Computed values

TiSn2S5Se [P3m1], phosphorus-for-sulfur substitution (PS) (site 2 of 5), 1 out of 20 | GGA-PBEsol (remark: doubtful: the moment doesn't fit the electron count, so bands are partly filled on this k-mesh) | cell spin magnetic moment: 0.594 μB | maximum local spin moment: 0.115 μB
TiSi (titanium monosilicide) [Cmmm] | GGA-PBEsol | a-axis lattice constant: 3.615 Å | unit-cell parameter b: 4.126 Å | c: 3.785 Å
Au2PbPSb [Amm2] | r²SCAN | density of states within about 0.4 eV of the Fermi energy: 0.347 states/eV per atom
W2Mo2S5Se3 [Cm], sheet, 2 ML | HSE06@PBE | calculated VBM–CBM gap: 1.48 eV
ZrTiO4 (zirconium titanate) [P21], (001)-oriented surface, 10.3 Å slab | GGA-PBE | ionization potential: 4.29 eV
Hg5S3Te2(11-20) slab [R3m], 6.6 Å slab | r²SCAN | mean distance to the closest neighbouring atom: 2.565 Å | separation of the film's two opposite outermost atomic planes: 5.063 Å | smallest interatomic separation: 2.459 Å
HgTe [F-43m] | PET-OMAD-S (machine-learned potential) | cell volume per atom: 34.7 Å³ per atom; vs experiment: volume = 33.85 Å³/atom (diffraction)
K3Ag6Nb2PS12 [I222] | GGA-PBE | m_e*: 0.85 m0
MnSe [R-3m], Sb substituting for Se, 1 in 14 | rSCAN (remark: doubtful: it includes the strain energy of another functional's geometry) | substitutional energy: 2.90 eV
SnGe2Si5 [P3m1], aluminum-for-germanium substitution (AlGe) (next to 1 Ge and 3 Si), 1 out of 8 | r²SCAN | density of states within about 0.4 eV of the Fermi energy: 0.082 states/eV per atom
NiAs-type chromium antimonide(11-20) slab [P63/mmc], 4.0 Å slab | GGA-PBE | specific surface energy: 0.74 J/m²
zinc-blende SiGe(110) slab, H-capped slab of thickness 9.8 Å | WC | ionization potential: 4.49 eV
MnP-type NiSi [Pnma], (100) surface, 10.3 Å film | optB88-vdW | calculated VBM–CBM gap: 0.00 eV; vs experiment: bulk NiSi (Pnma): band gap = 0 eV (metallic, no gap)
Pb6S5Se [P2/m] | HSE06@PBE | calculated largest energy gap near the Fermi level: 0.737 eV | calculated energy gap between occupied and unoccupied states: 0.737 eV
GaAl3 [Cmmm], silicon-for-aluminum substitution (SiAl) (next to 8 Al and 4 Ga), 1 out of 24 | optB88-vdW (remark: doubtful: it includes the strain energy of another functional's geometry) | substitutional energy: 0.68 eV
LiCl (lithium chloride) [Immm], cadmium-for-lithium substitution (CdLi), biaxial ε_∥ = +1.5% on (110), doping level 1/27 | DFT-LDA | calculated largest energy gap near the Fermi level: 3.693 eV | calculated energy gap between occupied and unoccupied states: 0.057 eV; vs experiment: undoped LiCl (Fm-3m): band gap = 9.5 eV (approximate, exciton absorption not clearly separated, optical absorption)
Sb4Se3Te3 [Pm], sheet, 1 layer thick | DFT-LDA | calculated VBM–CBM gap: 0.44 eV; vs experiment: bulk Sb2Se1.5Te1.5 (alloy): optical gap = 0.09 eV (optical properties)
SnPtSSe3 [P3m1], phosphorus-for-selenium substitution (PSe) (site 1 of 3), 1 out of 12 | optB88-vdW | density of states within about 0.4 eV of the Fermi energy: 0.225 states/eV per atom
Ga4SSe3 [Cm] | r2SCAN+D3(BJ) | E_f: -0.71 eV/atom
ferroelectric orthorhombic zirconia(100) slab, 5.3 Å slab | GGA-PBE (remark: doubtful: it includes the strain energy of another functional's geometry) | specific surface energy: 1.22 J/m²; vs experiment: ZrO2 (phase not stated): mean surface energy = 0.6 J/m²
Sb6SSe4Te4, silicon-for-antimony substitution (SiSb) (site 3 of 4) in a sheet, 16.7% Si substitution | PBEsol+D3(BJ) (remark: doubtful: the smearing may have much effect on the result) | cell spin magnetic moment: 0.002 μB | maximum local spin moment: 0.000 μB
NbMoSe4 [Cm], sheet, 1 layer thick | GGA-PBE (remark: doubtful: it includes the strain energy of another functional's geometry) | E_f: -0.74 eV/atom
Hf2ZrTiO8 [Pm], neutral vacancy on the oxygen sublattice (VO) (next to 1 Ti), 24 atoms/cell | B3LYP | calculated largest energy gap near the Fermi level: 3.020 eV | calculated energy gap between occupied and unoccupied states: 1.790 eV
HfSn3S8 [R-3m], neutral vacancy on the sulfur sublattice (VS) (next to 1 Hf and 2 Sn), 24 atoms/cell | GGA-PBE | mean outward relaxation of the nearest neighbours around the defect: 0.160 Å | displacement d_max of the most displaced host atom: 0.522 Å